At the DFT-PBEsol level, KAuO2 (space group P21/c) shows a hole effective mass (harmonic mean over directions) of 1.367 m0, a polycrystalline shear modulus in the Voigt-Reuss-Hill approximation of 23.98 GPa, a modulus of elasticity (Hill average) of 63.75 GPa, a highest Γ-point phonon frequency of the simulation cell of 589.1 cm^-1, a VRH Poisson's ratio of 0.329 and a longitudinal sound velocity v_l (polycrystalline) of 3.674 km s⁻¹.

According to MS2, the (111) surface of Au (space group Fm-3m) (9.4 Å film) has an electronic density of states near the Fermi level (within about 0.2 eV) of 0.305 states/eV per atom.

At the DFT-PBEsol level, Cu substituting for Zn in HgZnSeTe (space group R3m) (1 in 7) (remark: doubtful) shows a total spin magnetic moment of the cell of 0.424 Bohr magnetons and a maximum site-projected spin moment of 0.072 Bohr magnetons.

According to SevenNet-0 (machine-learned potential), hcp rhodium(10-11) surface (4.2 Å thick layer) has a γ_surf of 1.59 J/m^2.

At the PBE0@PBE level, a two-dimensional structure of HfZr2Se6 (space group R-3, No. 148) (2-layer slab) shows an ionization potential of 6.24 eV.

Experiment gives ZrSSe (alloy, P-3m1) a band gap of 1.32 eV (optical absorption). At the DFT (LDA) level, ZrSSe (space group P3m1, No. 156) shows a calculated band gap of 0.51 eV.

At the HSE06@PBE level, Cs2PbO3 (space group Cmcm) shows a calculated maximum bandgap in the neighbourhood of the Fermi energy of 3.080 eV and a calculated E_LUMO − E_HOMO of 3.080 eV.

At the WC level, the (100) surface of MgSiO3 (magnesium metasilicate) (space group C2/m, No. 12) (5.2 Å thick layer) (remark: doubtful: it includes the strain energy of another functional's geometry) shows a γ_surf of 1.31 J/m^2.

At the DFT-PBEsol level, a neutral B-on-As antisite in BAs (boron arsenide) (space group I-4m2, No. 119) (32-atom supercell at -0.8% (001) epitaxial strain) shows a total spin magnetic moment of the cell of 0.003 Bohr magnetons and a maximum site-projected spin moment of 0.000 Bohr magnetons.

According to DFT-PBEsol, a P-on-C substitution (site 3 of 6) in HfSiC2 (space group P3m1, No. 156) (P doping level: 5.56%) (remark: doubtful) has a total spin magnetic moment of the cell of 0.441 Bohr magnetons and a maximum site-projected spin moment of 0.056 Bohr magnetons.

According to PBE+D3(BJ), a two-dimensional structure of ordered GaTe0.5Se0.5 (space group R3m, No. 160) (3-layer slab) (remark: doubtful) has an EA of 3.86 eV.

At the DFT (LDA) level, an O-on-N substitution (next to 6 Mo) in ordered W0.25Mo0.75N (space group P-3m1, No. 164) (O doping level: 6.25%) shows an a-axis length of 2.821 Å, a c-axis lattice parameter of 11.34 Å, a doped-site bond distance d_avg, averaged over the 6 nearest neighbours of 2.199 Å and a relative change in volume per atom of 0.291 %.